Experiment gives Bi2O2Se (I4/mmm) at ambient pressure a thermal conductivity of 1 W/(m K) (polycrystal, 295 K, measured total). Experiment gives Bi2O2Se (I4/mmm) at ambient pressure a thermal conductivity of 1.74 W/(m K) (single crystal, in the basal plane, 300 K, frequency-domain thermoreflectance) and a thermal conductivity of 0.92 W/(m K) (single crystal, along c, 300 K, frequency-domain thermoreflectance). When Bi2O2Se (I4/mmm) (at 10 GPa) is calculated with PBEsol (remark: doubtful: two programs disagree under PBEsol), the lattice thermal conductivity at 300 K, averaged over x, y and z is 7.426 W/(m K), the in-plane (⊥ c) lattice thermal conductivity at 300 K is 8.873 W/(m K), the lattice thermal conductivity parallel to c (300 K) is 4.531 W/(m K) and the direction-averaged lattice contribution to the thermal conductivity at 300 K with every element isotopically pure is 7.565 W/(m K).

When In2GaAlP4 (I-42m) is calculated with PET-MAD-S 1.6 (machine-learned potential), the lattice thermal conductivity at 300 K, averaged over x, y and z is 33.59 W/(m K), the in-plane (⊥ c) lattice thermal conductivity at 300 K is 35.25 W/(m K), the lattice thermal conductivity parallel to c (300 K) is 30.27 W/(m K) and the direction-averaged lattice contribution to the thermal conductivity at 300 K with every element isotopically pure is 33.96 W/(m K).

When MgCdZnO3 (P3m1) is calculated with r2SCAN, the lattice thermal conductivity at 300 K, averaged over x, y and z is 17.05 W/(m K), the in-plane (⊥ c) lattice thermal conductivity at 300 K is 21.35 W/(m K), the lattice thermal conductivity parallel to c (300 K) is 8.457 W/(m K) and the direction-averaged lattice contribution to the thermal conductivity at 300 K with every element isotopically pure is 18.16 W/(m K).

We ran PBEsol on Hg4ZnSe5 (R3m) (remark: doubtful: two programs disagree under PBEsol) and found that its lattice thermal conductivity at 300 K, averaged over x, y and z is 0.934 W/(m K), its in-plane (⊥ c) lattice thermal conductivity at 300 K is 1.075 W/(m K) and its lattice thermal conductivity parallel to c (300 K) is 0.654 W/(m K).

We ran PET-OMat-S (machine-learned potential) on zircon ScVO4 and found that its lattice thermal conductivity at 300 K, averaged over x, y and z is 2.869 W/(m K), its in-plane (⊥ c) lattice thermal conductivity at 300 K is 2.847 W/(m K), its lattice thermal conductivity parallel to c (300 K) is 2.913 W/(m K) and its direction-averaged lattice contribution to the thermal conductivity at 300 K with every element isotopically pure is 2.872 W/(m K).

We ran PET-OMAD-S (machine-learned potential) on InAlN2 (P3m1) (under an applied pressure of 4 GPa) and found that its lattice thermal conductivity at 300 K, averaged over x, y and z is 84.81 W/(m K), its in-plane (⊥ c) lattice thermal conductivity at 300 K is 96.00 W/(m K), its lattice thermal conductivity parallel to c (300 K) is 62.41 W/(m K) and its direction-averaged lattice contribution to the thermal conductivity at 300 K with every element isotopically pure is 85.77 W/(m K).

We ran PBEsol on HfGeO4 (Pmn2_1) (remark: doubtful: two programs disagree under PBEsol) and found that its lattice thermal conductivity at 300 K, averaged over x, y and z is 11.55 W/(m K) and its direction-averaged lattice contribution to the thermal conductivity at 300 K with every element isotopically pure is 11.65 W/(m K).

We ran PET-MAD-S 1.6 (machine-learned potential) on B3N2P (C222) (at 1.5 GPa) and found that its lattice thermal conductivity at 300 K, averaged over x, y and z is 62.68 W/(m K) and its direction-averaged lattice contribution to the thermal conductivity at 300 K with every element isotopically pure is 65.27 W/(m K).

When GaAlN2 (Pmmn) (at 8 GPa) is calculated with PET-MAD-S 1.6 (machine-learned potential), the lattice thermal conductivity at 300 K, averaged over x, y and z is 20.92 W/(m K) and the direction-averaged lattice contribution to the thermal conductivity at 300 K with every element isotopically pure is 21.06 W/(m K).

In experiments on Al2O3 (alumina) at ambient pressure, the thermal conductivity is 30 W/(m K) (ceramic, 298 K). When theta-Al2O3 (under an applied pressure of 3 GPa) is calculated with PET-OMAD-S (machine-learned potential), the lattice thermal conductivity at 300 K, averaged over x, y and z is 38.36 W/(m K) and the direction-averaged lattice contribution to the thermal conductivity at 300 K with every element isotopically pure is 38.44 W/(m K).

When karrooite (MgTi2O5) is calculated with PET-OMat-S+D3(BJ) (machine-learned potential), the lattice thermal conductivity at 300 K, averaged over x, y and z is 8.617 W/(m K) and the direction-averaged lattice contribution to the thermal conductivity at 300 K with every element isotopically pure is 8.654 W/(m K).

Experimentally, InSb (F-43m) has a thermal conductivity of 0.16 W/(cm K), or 16 W/(m K) (300 K, lattice part, n-type) and a thermal conductivity of 18 W/(m K) (1e+17 carriers per cm³, 273 K, n-type). We ran PET-OMAD-S+D3(BJ) (machine-learned potential) on InSb-I (under biaxial strain of +3% in the (001) plane) and found that its lattice thermal conductivity at 300 K, averaged over x, y and z is 10.22 W/(m K), its in-plane (⊥ c) lattice thermal conductivity at 300 K is 10.41 W/(m K), its lattice thermal conductivity parallel to c (300 K) is 9.821 W/(m K) and its direction-averaged lattice contribution to the thermal conductivity at 300 K with every element isotopically pure is 10.27 W/(m K).

We ran PET-MAD-S 1.6 (machine-learned potential) on TiGe3O8 (C222) and found that its lattice thermal conductivity at 300 K, averaged over x, y and z is 17.98 W/(m K) and its direction-averaged lattice contribution to the thermal conductivity at 300 K with every element isotopically pure is 18.38 W/(m K).

When GaAl2N3 (Immm) (under an applied pressure of 6 GPa) is calculated with PBEsol (remark: doubtful: two programs disagree under PBEsol), the lattice thermal conductivity at 300 K, averaged over x, y and z is 31.69 W/(m K) and the direction-averaged lattice contribution to the thermal conductivity at 300 K with every element isotopically pure is 31.95 W/(m K).

Experimentally, SiO2 (P3221) has a thermal conductivity of 7.6 W/(m K) (low-quartz, 298 K, average over crystal directions), a thermal conductivity of 6.23 W/(m K) (α-quartz, single crystal, in the basal plane, 323 K) and a thermal conductivity of 12.1 W/(m K) (along c, 295 K, lock-in micro-thermography). We ran PET-OMAD-S (machine-learned potential) on quartz (SiO2) (P3_221) and found that its lattice thermal conductivity at 300 K, averaged over x, y and z is 5.402 W/(m K), its in-plane (⊥ c) lattice thermal conductivity at 300 K is 4.137 W/(m K), its lattice thermal conductivity parallel to c (300 K) is 7.934 W/(m K) and its direction-averaged lattice contribution to the thermal conductivity at 300 K with every element isotopically pure is 5.413 W/(m K).

In the lab, BN (P63/mmc) shows a thermal conductivity of 0.2 W/(cm K) (hexagonal, ceramic, 293 K, hot-pressed), a thermal conductivity of 602 W/(m K) (h-BN, in the basal plane, 298 K, trilayer, uncertainty 247) and a thermal conductivity of 2.9 W/(m K) (hexagonal (α-BN), along c). We ran r2SCAN+rVV10 on hexagonal BN (remark: doubtful) and found that its lattice thermal conductivity at 300 K, averaged over x, y and z is 220.2 W/(m K), its in-plane (⊥ c) lattice thermal conductivity at 300 K is 327.5 W/(m K), its lattice thermal conductivity parallel to c (300 K) is 5.752 W/(m K) and its direction-averaged lattice contribution to the thermal conductivity at 300 K with every element isotopically pure is 274.1 W/(m K).